Calculated properties

With DFT-r2SCAN, we obtain for AlTi3N2 (P63/mmc) an elastic constant C11 of 374 GPa, an elastic constant C12 of 96.5 GPa, an elastic constant C13 of 112 GPa, an elastic constant C33 of 356 GPa and an elastic constant C44 of 143 GPa.
Calculations on Ba3Ga4In7 (C2/m, monoclinic) with DFT-r2SCAN yield a Ba 5p electron count per atom (filled states) of 5.9, a centre of gravity of the occupied Ba 5p states with respect to the Fermi energy of -13.81 eV, an In 5s electron count per atom (filled states) of 1.2, a centre of gravity of the occupied In 5s states with respect to the Fermi energy of -5.22 eV, an In 5p electron count per atom (filled states) of 2.1 and a centre of gravity of the occupied In 5p states with respect to the Fermi energy of -2.90 eV.
Calculations on Ac3CuMn2O9 (P-3m1) with DFT-HSE06 yield a calculated E_gap of 0.00 eV.
Calculations on O2V (P-1, triclinic) with r2SCAN+U yield an elastic shear modulus of 52.0 GPa, an E-modulus of 132 GPa, a Poisson's ratio of 0.27, a density of 3.91 g cm⁻³, a hydrostatic bulk modulus of 87.9 GPa and a universal anisotropic index of 0.66. As measured, O2V (monoclinic M1, P21/c) has a bulk modulus of 194 GPa (single crystal, 300 K, single-crystal XRD equation of state). As measured, O2V (monoclinic, P21/c) has a density of 4.65 g/cm³ (X-ray density).